First-principles data

| Crystal | Symmetry | Method | Volume [Å³ per atom] | expt. |
|---|---|---|---|---|
| KVNiAs2 | I-4m2 | GGA-PBE | 21.4 | - |
| tetragonal LaMn2As2 | #139 | GGA-PBE | 19.6 | - |
| monoclinic IrTeCl | #11 | r2SCAN+D4 | 24.1 | - |
| MgFe2O4 | R3m | r2SCAN+U | 10.7 | MgFe2O4 (P4122): volume 9.98 Å³/atom (diffraction) |
| WReF8 | Cmmm | r2SCAN+U | 12.6 | - |
| trigonal barium tetrathiophosphate | #164 | r2SCAN+rVV10 | 25.3 | - |
| τ-manganese aluminum | - | GGA-PBE | 13.2 | - |
| triclinic Cu2MgO4 | #2 | r²SCAN | 11.2 | - |
| orthorhombic Cr2IrPt5 | #65 | GGA-PBE | 14.8 | - |
| tetragonal ThFe2P2 | #139 | GGA-PBE | 15.3 | - |
| tetragonal HfV2Ga4 | #139 | r²SCAN | 15.1 | - |
| bismuth ruthenium oxide pyrochlore | - | GGA-PBEsol | 12.2 | - |
| orthorhombic Na2BiSb | #19 | r2SCAN+rVV10 | 31.0 | - |
| orthorhombic MgInBr3 | #62 | GGA-PBE | 31.1 | volume 28.69 Å³/atom (diffraction) |
| cubic MoP2O7 | #205 | r2SCAN+U | 14.2 | volume 12.53 Å³/atom (diffraction) |
| pyrite-type rhodium ditelluride | - | GGA-PBE | 23.2 | volume 22.27 Å³/atom (diffraction) |
| tetragonal LuInN2 | #141 | HSEsol | 12.7 | - |
| orthorhombic ordered Cs0.5Na0.5F | #33 | r²SCAN | 23.1 | - |
| monoclinic AgAuBr4 | #15 | rev-vdW-DF2 | 28.1 | - |
| monoclinic tungsten(V) chloride | #15 | r2SCAN+U+rVV10 | 24.8 | - |
| monoclinic As4O2S3 | #11 | r2SCAN+D4 | 22.1 | - |
| monoclinic Cu2TcO4Cl3 | #5 | r²SCAN | 21.6 | - |
| RbBaBr3 | Pnma | r²SCAN | 38.8 | - |
| rhombohedral CsFe(CO3)2 | #148 | r2SCANh | 14.0 | - |